Calculated properties

We ran r2SCAN+D3 on Pb2(VO)3(SeO3)5 (Pnma) and found that its lattice constant a is 16.773 angstrom, its lattice constant b is 10.698 angstrom and its lattice parameter c is 9.005 angstrom. When it is measured, a = 17.013, b = 10.71, c = 9.059 Å (293 K, diffraction, on the paper's own axes).

We ran HSE06+D3 on NaCl-type ytterbium(III) phosphide and found that its lattice constant a is 5.475 angstrom. Experimentally, it has a = 5.555 Å (NaCl type).

When CsSbSe2 (P21/c) is calculated with revPBE, the lattice constant a is 8.488 angstrom, the lattice constant b is 10.595 angstrom, the lattice parameter c is 7.667 angstrom and the unit-cell angle β is 103.12 °.

When L12 ScPt3 (Pm-3m) is calculated with HSE06, the lattice constant a is 3.968 angstrom. In the lab, ScPt3 (Pm-3m) shows a = 3.958 Å (ordered Cu3Au type).

When Cs2HgSn3Se8 (P2_12_12_1) is calculated with AM05, the lattice constant a is 8.073 angstrom, the lattice constant b is 13.568 angstrom and the lattice parameter c is 18.720 angstrom. In the lab, it shows a = 7.92, b = 12.666, c = 18.538 Å (293 K, diffraction, on the paper's own axes).

When ZnB12O14(OH)10 (P2_1/c) is calculated with rVV10, the lattice constant a is 11.570 angstrom, the lattice constant b is 8.592 angstrom, the lattice parameter c is 8.740 angstrom and the unit-cell angle β is 102.45 °.

When BaTiSi3O9 (P-6c2) is calculated with PBEsol, the lattice constant a is 6.629 angstrom and the lattice parameter c is 9.819 angstrom. When BaTiSi3O9 (P-6c2) is measured, a = 6.61, c = 9.72 Å (benitoite).

When potassium monoferrite (Pbca) is calculated with AM05, the lattice constant a is 5.604 angstrom, the lattice constant b is 11.208 angstrom and the lattice parameter c is 15.779 angstrom. Experimentally, KFeO2 (Pbca) has a = 5.6, b = 11.26, c = 15.941 Å (320 K, neutron powder diffraction, on the paper's own axes).

When Ti2SnC MAX phase (P63/mmc) is calculated with HSE06, the lattice constant a is 3.141 angstrom and the lattice parameter c is 13.769 angstrom. In experiments on Ti2SnC (P63/mmc), a = 3.163, c = 13.679 Å (211 MAX phase).

We ran HSE06 on yttrium hypocarbide electride and found that its lattice constant a is 3.613 angstrom and its lattice parameter c is 18.340 angstrom. When it is measured, a = 3.625, c = 17.964 Å (diffraction).

We ran revPBE on Cs2AgVS4 (Fddd) and found that its lattice constant a is 5.953 angstrom, its lattice constant b is 14.802 angstrom and its lattice parameter c is 25.759 angstrom. As measured, it has a = 5.846, b = 13.943, c = 24.241 Å (on the paper's own axes).

When tetrahedrite Cu12Sb4S13 is calculated with PBEsol, the lattice constant a is 10.178 angstrom. When it is measured, a = 10.34 Å (tetrahedrite).

When CsOH (Cmc21) is calculated with optB88-vdW, the lattice constant a is 4.340 angstrom, the lattice constant b is 11.434 angstrom and the lattice parameter c is 4.441 angstrom.

We ran r2SCAN0 on gadolinium monosilicide (Pnma) and found that its lattice constant a is 7.927 angstrom, its lattice constant b is 3.895 angstrom and its lattice parameter c is 5.773 angstrom. As measured, it has a = 7.973, b = 3.858, c = 5.753 Å (diffraction, on the paper's own axes).

When rock-salt LaSe (Fm-3m) is calculated with PBE, the lattice constant a is 6.106 angstrom. As measured, LaSe (Fm-3m) has a = 6.067 Å (fcc).

We ran r2SCAN+D4 on AuTeI (P21/c) and found that its lattice constant a is 7.402 angstrom, its lattice constant b is 7.729 angstrom, its lattice parameter c is 7.308 angstrom and its unit-cell angle β is 105.78 °. Experiment gives it a = 7.313, b = 7.624, c = 7.255 Å (crystal structure determination, on the paper's own axes).

When aluminium triiodide (P2_1/c) is calculated with MS2, the lattice constant a is 9.952 angstrom, the lattice constant b is 6.433 angstrom, the lattice parameter c is 12.319 angstrom and the unit-cell angle β is 107.98 °.

When pyrite-type rhodium diselenide is calculated with r2SCAN, the lattice constant a is 6.055 angstrom. In the lab, RhSe2 (Pa-3) shows a = 6.002 Å (pyrite, 66.7 at.% Se, X-ray powder diffraction).

When yttrium vanadate (I4_1/amd) is calculated with SCAN, the lattice constant a is 7.112 angstrom and the lattice parameter c is 6.273 angstrom. When it is measured, a = 7.123, c = 6.292 Å (zircon type).

We ran HSEsol on ytterbium monoarsenide (Fm-3m) and found that its lattice constant a is 5.729 angstrom. In the lab, YbAs (Fm-3m) shows a = 5.698 Å (NaCl type).

We ran LDA on palladium (Fm-3m) and found that its lattice constant a is 3.839 angstrom. When Pd (Fm-3m) is measured, a = 3.89 Å (cubic).

When Pr3Ga3Ge2O10S3 (P-62c) is calculated with PBEsol, the lattice constant a is 10.060 angstrom and the lattice parameter c is 7.374 angstrom.

We ran r2SCAN+D3 on CsSmCdSe3 (Cmcm) and found that its lattice constant a is 4.308 angstrom, its lattice constant b is 15.849 angstrom and its lattice parameter c is 11.235 angstrom. As measured, it has a = 4.3, b = 15.779, c = 11.201 Å (153 K, diffraction, on the paper's own axes).

When inverse spinel cupric ferrite (Imma) is calculated with HSE06+D3 (remark: D3 may have made this false), the lattice constant a is 5.774 angstrom, the lattice constant b is 5.730 angstrom and the lattice parameter c is 8.749 angstrom.